DFT results

formula & symmetry & case & measured & method & remark & result \\
\hline
VB$_3$ & R$\bar{3}$m & (11$\bar{2}$0) facet, 5.8 Å film & - & HSEsol & - & density of states within about 0.2 eV of the Fermi level 0.197 states/eV per atom \\
Ag$_5$Al$_4$ & I4/mmm & - & - & HISS & - & density of states within about 0.2 eV of the Fermi level 0.266 states/eV per atom \\
Ta8Zn & I4/mmm & - & - & PBEsol & - & bulk modulus 195 GPa \\
Ag$_5$Al$_3$ & Cm & V$_{Al}^{0}$ (next to 8 Ag and 4 Al), 32-atom cell & - & PBEsol & - & density of states within about 0.4 eV of the Fermi level 0.281 states/eV per atom \\
CdCoO$_2$ & P4/mmm & - & - & PBEsol & - & Poisson's ratio (Hill average) 0.394; longitudinal speed of sound in a polycrystal 5.413 km/s; transverse speed of sound in a polycrystal 2.266 km/s; elastic Debye temperature 339.6 K \\
YbCdSn & P$\bar{6}$2m & (10$\bar{1}$0) facet, 12.9 Å film & - & r2SCAN & doubtful & density of states within about 0.2 eV of the Fermi level 3.079 states/eV per atom \\
MgY$_2$F$_8$ & C2/m & (110) facet, 11.0 Å film & - & PBEsol & doubtful: the cell may not be fully relaxed & ionization potential 7.14 eV \\
MnCo4Al5 & P4/mmm & (110) surface, 8.0 Å film & - & HISS & - & density of states within about 0.2 eV of the Fermi level 0.238 states/eV per atom; spin polarisation near the Fermi level 24.26 %; largest spin moment on one atom 4.103 μB \\
Ga$_4$N$_2$AsSb & P$\bar{4}$m2 & Ga$_{Sb}^{0}$, 32-atom cell, from the pure elements & - & r²SCAN+SOC & doubtful: it includes the strain energy of another functional's geometry & defect formation energy -0.53 eV \\
Fe$_5$Co$_2$Pt$_2$Ni & P4mm & (110) facet, 7.6 Å film & - & r²SCAN+rVV10 & - & density of states within about 0.2 eV of the Fermi level 0.624 states/eV per atom; largest spin moment on one atom 3.421 μB \\
La$_9$In$_3$C$_2$ & P$\bar{3}$m1 & - & - & r²SCAN+SOC & - & density of states within about 0.4 eV of the Fermi level 0.757 states/eV per atom \\
MgLaNi$_2$Si$_2$ & C2/m & Fe$_{Ni}$, 1 in 8 & - & r2SCAN & - & density of states within about 0.4 eV of the Fermi level 0.554 states/eV per atom; spin polarisation near the Fermi level 2.85 %; net spin moment of the cell 1.859 μB; largest spin moment on one atom 2.184 μB \\
MoSeTe & P6$_3$mc & 2D form, 1 layer & - & GW (G0W0@HSE06) & - & theoretical band gap 2.20 eV \\
AgCu$_4$ & I4/mmm & (110) facet, 7.5 Å film & - & GAM & doubtful: it includes the strain energy of another functional's geometry & surface energy 1.10 J/m² \\
NbCo$_2$Pt & P4/mmm & - & - & r2SCAN & - & density of states within about 0.4 eV of the Fermi level 0.458 states/eV per atom; spin polarisation near the Fermi level -16.77 %; largest spin moment on one atom 0.806 μB \\
BaSi2 & C2/m & (010) surface, 6.3 Å film & - & HSE06 & doubtful: it includes the strain energy of another functional's geometry & surface energy 0.55 J/m² \\
NbCo$_4$Ni & F$\bar{4}$3m & Ta$_{Nb}$, 1 in 4 & - & PBEsol+DMFT & - & largest lasting moment of a d shell in the paramagnet 0.510 μB; largest instantaneous moment of a d shell 1.754 μB \\
Ag$_2$GeTe$_3$ & Imm2 & (100) facet, 8.9 Å film & - & HSE06 & - & ionization potential 5.38 eV \\
Ba$_3$WO$_5$Cl$_2$ & P2$_1$/m & - & - & HSE06 & - & lattice constant a 5.824 Å; lattice constant b 11.52 Å; lattice constant c 7.532 Å \\
Cs$_2$Sb$_2$Al$_2$O$_7$ & P$\bar{3}$m1 & (10$\bar{1}$1) facet, 8.7 Å film & - & LDA & - & electron affinity 3.05 eV \\
Ti$_3$Cu$_4$Si$_2$ & P$\bar{6}$2m & (10$\bar{1}$0) facet, 10.5 Å film & - & vdW-DF3-opt2 & - & work function 3.92 eV \\
TaWV2S8 & Pmm2 & Sb substituting for V (site 1 of 2), 1 in 4 & - & LDA & - & density of states within about 0.4 eV of the Fermi level 0.540 states/eV per atom; largest spin moment on one atom 0.000 μB \\
RaSb$_2$O$_6$ & P$\bar{3}$1m & (11$\bar{2}$0) facet, 8.0 Å film & - & HSE06 & - & theoretical band gap 3.95 eV \\
Cr3Si-type Nb$_3$Si & - & Co$_{Nb}$, 1 in 24 & - & PET-OMat-S (machine-learned potential) & - & substitution energy 0.47 eV \\
CaNbO4 & P-1 & - & - & PBEsol & - & elastic Debye temperature 437.4 K \\
Cd$_2$P$_3$I & C2/c & - & band gap = 1.74 eV (powder) & r2SCAN & - & theoretical band gap 1.40 eV \\
NbSe5 & - & Te substituting for Se (next to 1 Nb and 2 Se) in a sheet, 1 in 30 & - & HSEsol & doubtful & work function 4.40 eV \\
Ta$_4$In & I4/m & (001) facet, 3.5 Å film & - & r²SCAN+SOC & doubtful & density of states within about 0.2 eV of the Fermi level 0.883 states/eV per atom \\
Rb$_2$LiVS$_4$ & Fddd & (010) facet, 13.0 Å film & - & LDA & doubtful: it includes the strain energy of another functional's geometry & surface energy 0.28 J/m² \\
SrN$_6$ & Fddd & O$_{N}$ (3-fold site), 1 in 36 & - & PBEsol+D3(BJ) & doubtful: it includes the strain energy of another functional's geometry & substitution energy -0.54 eV \\
SrHgSn & P6$_3$mc & - & - & PBEsol & - & density of states within about 0.2 eV of the Fermi level 0.138 states/eV per atom \\
HfTiNbPd & P4mm & (110) facet, 6.9 Å film & - & r2SCAN & - & work function 4.16 eV \\